DFT results

1. CrTiNa2S4 in No. 10: MACE-MPA-0 (machine-learned potential) (remark: without LO-TO splitting) top zone-centre optical mode 306 cm⁻¹
2. Cu2ZrNb in No. 99: r²SCAN lowest zone-center optical phonon frequency (negative if imaginary) 136.9 cm⁻¹
3. GaAl3BAs5 in R3m, +1.5% biaxial strain in the (0001) plane: HSE theoretical lowest direct band-gap energy E_dir 0.849 eV, strain-induced change in total energy 5.030 meV per atom, average in-plane stress (tensile positive) 2.489 GPa
4. Pt3Pd in Cmmm: rSCAN N(E) within ~0.2 eV of E_F 1.796 states/eV per atom, avg. Fermi velocity v_F 3.264 10⁵ m/s
5. Sn4Ni in No. 139: GGA-PBEsol (remark: without LO-TO splitting) top zone-centre optical mode 175 cm⁻¹
6. GeSi2 in No. 164, -3% (0001) biaxial strain: evGW0@r²SCAN theoretical bandgap energy 0.77 eV
7. RhRuP in No. 216: BLYP elastic modulus C44 21.00 GPa, isotropic Poisson ratio (VRH) 0.382, isotropic aggregate V_P 5.437 km s⁻¹, transverse sound velocity v_t of the polycrystalline aggregate 2.373 km s⁻¹, elastic-constant Debye temperature T_D 322.4 K
8. boron monoselenide in No. 166, -2% (0001) biaxial strain: r²SCAN+D3(BJ) unit-cell parameter a 3.186 Å, density ρ 4.770 g/cm3, ⟨d_NN⟩ 1.871 Å, shortest Se–X distance (X in the first shell) 2.063 Å, longest Se bond length in the first coordination shell 2.063 Å
9. zirconium(IV) selenide in No. 166: HSE theoretical lowest direct band-gap energy E_dir 1.825 eV; vs expt.: ZrSe2 (P-3m1): smallest direct gap = 1.61 eV
10. SrAuIn2Ge in I4mm, +1% uniaxial strain along [110]: OFR2 volume 24.2 Å^3/atom
11. silver orthothiophosphate in No. 215: PET-MAD-S 1.6 (machine-learned potential) lowest zone-center optical phonon frequency (negative if imaginary) 32.27 cm⁻¹
12. LiAg2AsTe2Se2 in No. 5: GGA-PBEsol theoretical bandgap energy 0.00 eV
13. TaAu3Te4 in No. 215: TPSSh theoretical bandgap energy 1.74 eV
14. BiLi2NaCl6 in No. 146: GGA-PBEsol elastic modulus C13 14.82 GPa, elastic modulus C33 33.14 GPa, elastic modulus C44 10.14 GPa, isotropic Poisson ratio (VRH) 0.307, isotropic aggregate V_P 3.337 km s⁻¹, transverse sound velocity v_t of the polycrystalline aggregate 1.760 km s⁻¹
15. ZnLi2GeS4 in No. 121, with the lattice vectors of Li2ZnGeSe4: r²SCAN+SOC theoretical bandgap energy 2.03 eV; vs expt.: unstrained ZnLi2GeS4 (β, monoclinic, Pc): band gap = 3.49 eV
16. ScVO4 in P2/c: GGA-PBEsol transverse sound velocity v_t of the polycrystalline aggregate 3.577 km s⁻¹, elastic-constant Debye temperature T_D 554.5 K